| compound | symmetry | case | functional | remark | result | expt. |
|---|---|---|---|---|---|---|
| Ru4RhNi | P3m1 | (11-20) surface plane, 6.7-Å-thick slab | r2SCAN+rVV10 | - | WF 4.56 eV | - |
| InGa2BP4 | Amm2 | - | SevenNet-l3i5 (machine-learned potential) | - | G_VRH 26.72 GPa; E_Hill 70.89 GPa; ν_VRH 0.326; hardness (Vickers, empirical estimate) 4.035 GPa; longitudinal acoustic velocity (polycrystalline average) 5.010 km s⁻¹; transverse acoustic velocity vT in polycrystalline form 2.543 km s⁻¹ | - |
| RbMnBr3 | P63/mmc | - | r2SCAN+rVV10 | not the ground state | volume per atom 30.5 Å3/atom | volume = 31.43 Å³/atom (diffraction) |
| Ta3Mo5 | R3m | - | DFT-r2SCAN | - | cell length a 4.526 Å; c-axis length 22.17 Å | - |
| Li4Ba4BiSb3 | I4mm | - | DFT-r2SCAN | - | harmonic mean of the directional hole effective masses 0.224 m0; mixing enthalpy with respect to P4/nmm LiBaBi and P4/nmm LiBaSb 0.884 meV atom⁻¹ | - |
| ZrSn4Se10 | P-3m1 | neutral Se vacancy (site 4 of 5), 45-atom supercell | DFT (LDA) | - | computed widest band gap in the vicinity of the Fermi level 0.279 eV; computed HOMO-LUMO energy gap ΔEHL 0.279 eV | - |
| Ca3MgO4 | Pmmm | neutral O vacancy (site 3 of 3), 32 atoms per supercell, pure elements as reference | SevenNet-0 (machine-learned potential) | - | defect formation energy 7.63 eV | - |
| La2PdCu3As4 | P-4m2 | - | r2SCAN+SOC | - | average DOS within approximately ±0.4 eV of the Fermi level 0.301 states/eV per atom | - |
| Au4Cu4In | I4/m | (100) surface plane, 8.0-Å-thick slab | DFT-HSE06 | doubtful | average DOS within approximately ±0.2 eV of the Fermi level 0.242 states/eV per atom | - |
| Ca8PtIn2 | C2/m | (001) surface plane, 6.7-Å-thick slab | AM05 | - | average DOS within approximately ±0.2 eV of the Fermi level 1.009 states/eV per atom | - |
| Ti3TaC2 | R-3m | - | DFT-HSE06 | - | average DOS within approximately ±0.4 eV of the Fermi level 0.531 states/eV per atom | - |
| Pt2Pd4In | C2/m | (100) surface, 8.6 Å film | mBEEF | - | average DOS within approximately ±0.2 eV of the Fermi level 1.126 states/eV per atom | - |
| SrAu2SnS4 | I222 | (010) surface plane, 19.0-Å-thick slab | PBEsol+D3 | - | ionization potential 5.31 eV | - |
| Sr7H12Br2 | P-6 | I dopant on a Br site (15-fold site), 1 out of 6 | DFT-r2SCAN | - | cell length a 10.08 Å; c-axis length 4.020 Å; mean distance between the dopant and its 15 nearest neighbours 3.327 Å; ΔV/V (per-atom volumes) 1.055 % | - |
| SrAg2Te2 | C2/c | (010) surface plane, 8.8-Å-thick slab | r2SCAN+D3(BJ)-ATM | - | surface formation energy 0.61 J/m² | - |
| IrSbAs | P21/c | (100) surface plane, 11.6-Å-thick slab | DFT-PBEsol | doubtful: the gap is so narrow that the bands may be crossed or inverted | computed energy gap 0.03 eV | bulk IrSbAs (phase not stated): band gap = 0.4 eV (ceramic, thermal gap, approximate, from data up to 800 K, resistivity vs temperature) |